{"formula": "Ca2C3", "sg": "I4/mmm, No. 139", "xc": "hybrid DFT (HSE06)", "calculated bandgap energy [eV]": 0.87}
{"formula": "La2I2Br", "sg": "C2/m, No. 12", "xc": "r2SCAN+D4", "cell volume per atom [Å³ per atom]": 38.4}
{"formula": "Ba3SnS4", "sg": "Pm-3m, No. 221", "xc": "r2SCAN+rVV10", "calculated bandgap energy [eV]": 1.09}
{"formula": "Th(AsO4)Cl", "sg": "P4/nmm", "xc": "hybrid DFT (HSE06)", "calculated bandgap energy [eV]": 6.54}
{"formula": "Ca2EuSbO6", "sg": "R3", "xc": "DFT (r2SCAN)", "cell volume per atom [Å³ per atom]": 13.8}
{"formula": "TaVNi2Sn2", "sg": "P63/mmc, No. 194", "xc": "DFT (r2SCAN)", "largest local moment [μ_B]": 1.91, "magnetic polarization J [T]": 0.27, "magnitude of the spin polarization at the Fermi level [%]": 31, "E(lowest non-FM order) − E(FM) [meV per magnetic atom]": 70}
{"formula": "cubic Co3O4", "xc": "r2SCAN+U", "bulk modulus B [GPa]": 220, "observed": "bulk modulus = 190 GPa"}
{"formula": "MnFe2GeO6", "sg": "R-3, No. 148", "xc": "r2SCAN+U", "largest local moment [μ_B]": 4.17, "magnetic polarization J [T]": 0.00, "E(lowest non-FM order) − E(FM) [meV per magnetic atom]": -208}